At the rev-vdW-DF2 level, CaHfLi2Sn4 (P4/mmm) shows a volume of 23.5 Å³ per atom.

According to PET-OMAD-S (machine-learned potential), Ga2TeSe (Fmmm) (+1% biaxial strain in the (001) plane, other dimensions held) has an energy relative to the unstrained cell of 1.272 meV/atom and a mean in-plane stress, positive in tension of 0.821 GPa.

According to r²SCAN, TlMnSnF7 (Cmcm) has a largest spin moment on one atom of 4.630 μB.

At the PBEsol level, HgCd2SeTe2 (P3m1) shows a density of 6.499 g/cm³, a mean distance to the nearest neighbour of 2.728 Å, a lattice constant a of 4.510 Å, a lattice constant c of 11.02 Å and a mean distance from the Cd site to its 4 nearest neighbours of 2.743 Å.

According to r²SCAN+rVV10, PbO (P4/nmm) (on the lattice of SnO) (remark: without LO-TO splitting) has a highest zone-center phonon of 503 cm⁻¹.

At the PBE level, VAl2 (I4/mmm) (remark: not the ground state) shows a density of states within about 0.2 eV of the Fermi level of 0.939 states/eV per atom, a mean Fermi velocity of 2.757 10⁵ m/s, a spin polarisation near the Fermi level of 27.04 % and a largest spin moment on one atom of 0.511 μB.

At the PBEsol level, Cs2Pt3S2Se2 (Fmm2) (-3% uniaxial strain along [100]) shows a longest distance from Pt to its first shell of neighbours of 2.466 Å and a mean transverse strain of 1.218 %.

At the SevenNet-l3i5 (machine-learned potential) level, LiGaSe2 (P-4m2) (Pm order with 67% unlike pairs) shows an energy relative to the R3m order of -88.03 meV/atom.

According to PBE, rutile GeO2 (P4_2/mnm) (at 12 GPa) has a calculated band gap of 2.51 eV. In experiments on GeO2 (rutile, P42/mnm) at ambient pressure, the band gap is 4.6 eV (single crystal, spectroscopic ellipsometry).

At the rVV10 level, Pb3SO6 (Cmcm) shows a volume of 18.3 Å³ per atom. Experimentally, Pb3SO6 (P21/m) has a volume of 16.23 Å³/atom (diffraction).

According to PBE, LaMn4P4 (I4/m) has a magnetic moment of 0.00 μB per atom.

According to PET-OMat-S (machine-learned potential), TaNbRu2 (P4/mmm) (-1.5% biaxial strain in the (100) plane) has a volume of 15.9 Å³ per atom.

According to vdW-DF-C09, LiScZr2 (Pmm2) (at 6 GPa) has a volume of 19.6 Å³ per atom.

At the PW91 level, CuPt-ordered GaAlAs2 (R3m) (+2% biaxial strain in the (0001) plane) shows an energy relative to the unstrained cell of 8.510 meV/atom and a mean in-plane stress, positive in tension of 2.788 GPa.

At the PBE level, Nb4V2As5 (Ibam) shows a largest spin moment on one atom of 0.000 μB.

According to PBEsol, a free-standing 2D crystal of PbCl2 has an ionization energy of 7.21 eV.